Al3Co in Imm2; MACE-MPA-0 (machine-learned potential); bulk modulus: 112 GPa
HfZrTiN3 in P3m1; PET-OMat-S (machine-learned potential); bulk modulus: 243 GPa
NbWCO in Pmma; PET-MAD-S 1.6 (machine-learned potential); bulk modulus: 241 GPa
In3GaSe3S in P3m1; PET-OMat-S+D3(BJ) (machine-learned potential); bulk modulus: 29 GPa
Ti in Fm-3m; GGA-PBEsol; bulk modulus: 114 GPa [lab value: Ti (α, P63/mmc): bulk modulus 108.4 GPa]
ordered Si0.5Ge0.5O2 in Cmmm; rigid-ion Morse (force field); bulk modulus: 295 GPa
rock-salt ZrN; optB88-vdW; bulk modulus: 255 GPa [lab value: bulk modulus 216 GPa (single crystal, from measured single-crystal elastic constants)]
KCdCl3 in Pm-3m; GGA-PBE; bulk modulus: 31 GPa
Co3Pd in Imm2; MEAM (force field); bulk modulus: 275 GPa
Hf5Al2C3 in R-3m; PET-OMAD-S (machine-learned potential); bulk modulus: 139 GPa
NbWMo2 in Fm-3m; GGA-PBE; bulk modulus: 250 GPa
CsNbO3 in P4mm; MACE-MPA-0 (machine-learned potential); bulk modulus: 57 GPa
1T-TiSe2; optB88-vdW; bulk modulus: 37 GPa
ordered Hg0.125Zn0.875S0.75Te0.25 in P3m1; Stillinger-Weber (force field); bulk modulus: 101 GPa
Ti4GeCSn2 in Pm; PET-OMat-S (machine-learned potential); bulk modulus: 8 GPa
RbNi4In6 in P-6m2; SevenNet-l3i5 (machine-learned potential); bulk modulus: 61 GPa
CoCu3Al3 in R3m; EAM (force field) (remark: doubtful: it relaxed to a cell whose proportions differ from the given one's by over 8%); bulk modulus: 90 GPa
perovskite KMgF3 in Pm-3m; GGA-PBEsol; bulk modulus: 71 GPa [lab value: bulk modulus 75 GPa (cubic perovskite, adiabatic)]
ordered Ga0.2Al0.8P0.2As0.8 in R3m; PET-OMat-S+D3(BJ) (machine-learned potential); bulk modulus: 74 GPa
In4As3Sb in Pc; PET-OMat-S (machine-learned potential); bulk modulus: 44 GPa
NbAl5 in R-3c; MACE-MPA-0 (machine-learned potential); bulk modulus: 129 GPa
B1 InN; DFT-LDA; bulk modulus: 189 GPa [lab value: bulk modulus 170 GPa (rocksalt)]
zinc-blende Si0.5Ge0.5 in F-43m; MACE-MPA-0 (machine-learned potential); bulk modulus: 75 GPa
InGaAlSb3 in Imm2; GGA-PBE; bulk modulus: 41 GPa
ScVSi2 in Pmma; MACE-MPA-0 (machine-learned potential); bulk modulus: 109 GPa
Ti3AlN4 in P3m1; PET-OMAD-S (machine-learned potential); bulk modulus: 202 GPa
ZnTaSb2 in R3m; PET-OMAD-S (machine-learned potential); bulk modulus: 44 GPa
ordered CoIrGe0.5Si1.5 in Pm; SevenNet-l3i5 (machine-learned potential); bulk modulus: 165 GPa
InAlPSb in P3m1; r²SCAN; bulk modulus: 61 GPa
In3GaP4 in P-43m; GGA-PBE; bulk modulus: 63 GPa
wurtzite AlAs in P63mc, on the lattice of GaAs; GGA-PBEsol; bulk modulus: 76 GPa [lab value: unstrained AlAs (F-43m): bulk modulus 77.2 GPa]
CoCuAl2 in P4/mmm; PET-OMat-S (machine-learned potential); bulk modulus: 140 GPa